compound, symmetry, case, method, remark, result, observed
BaPtGe, "P213, No. 198", -, PET-OMAD-S (machine-learned potential), -, volume per atom 25.5 A^3/atom, volume 25.59 Å³/atom (diffraction)
RuPdPtNi, "Pmmm, No. 47", on the lattice of RuCoPtNi, revPBE, -, calculated band gap 0.00 eV, -
WMoO6, "P4cc, No. 103", -, r2SCAN, doubtful, conduction-band effective mass 0.27 m_e, -
CdGeI6, -, "two-dimensional structure, -0.8% biaxial strain in its plane", PET-OMAD-S (machine-learned potential), -, E_strained − E_unstrained 0.457 meV/atom; avg. in-plane σ_2D (tension > 0) -0.170 N/m, -
cubic aluminum phosphide, -, -, PBEsol, -, E_form -0.58 eV/atom, formation enthalpy -39.3 kcal/mol (298 K)
GaAl5As6, "P3m1, No. 156", -, GFN1-xTB (tight binding), -, volume per atom 22.0 A^3/atom, -
WSn3S8, "Imm2, No. 44", -, LDA, -, DOS within ~0.4 eV of E_F 0.270 states/eV per atom, -
cobalt, "Fm-3m, No. 225", -, r2SCAN, -, K_0 206 GPa, bulk modulus 187 GPa (fcc)
marcasite FeS2, Pnnm, -1% biaxial strain in the (001) plane, r2SCAN, -, volume per atom 13.3 A^3/atom, unstrained FeS2 (Pnnm): volume 13.61 Å³/atom (diffraction)
SnReSe4, P2/m, -, r2SCAN, -, DOS within ~0.2 eV of E_F 0.415 states/eV per atom; spin polarisation near the Fermi level 16.42 %; largest local magnetic moment (spin contribution) 1.349 μ_B, -
MoSi2-type CuZr2, -, -, PBE, -, E_form -0.14 eV/atom, formation enthalpy -32.85 kJ/mol (high-temperature calorimetry)
Ga2AlAsSb2, "Imm2, No. 44", -2% biaxial strain in the (001) plane, MS2, -, E_strained − E_unstrained 7.514 meV/atom; mean in-plane stress σ_∥ (positive = tensile) -2.474 GPa, -
PbZnTe2, P3m1, -, PBE+D3, without LO-TO splitting, maximum zone-center phonon frequency (no LO-TO splitting) 191 cm-1, -
GeTiO3, "P4mm, No. 99", -, HSE06, -, calculated lowest direct band-gap energy E_dir 4.019 eV, -
YInAlN3, C2/m, -, vdW-DF2, -, volume per atom 13.0 A^3/atom, -
gadolinium stannate, "Fd-3m, No. 227", -1.5% biaxial strain in the (001) plane, PBE, -, volume per atom 13.2 A^3/atom, -